First-principles data

A (001) slab of rock salt gallium(II) telluride in Fm3̄m (11.6 Å slab) was studied in DFT-PBEsol, where its work function φ equals 4.50 eV.

Sn2OF5 in C2/m was studied in DFT (r2SCAN), where its a equals 9.185 Å, its lattice constant b equals 6.685 Å and its unit cell dimension c equals 8.331 Å. As measured, Sn2OF5 (C2/m) has a = 9.16, b = 6.643, c = 8.339 Å (293 K, diffraction structure refinement, on the paper's own axes).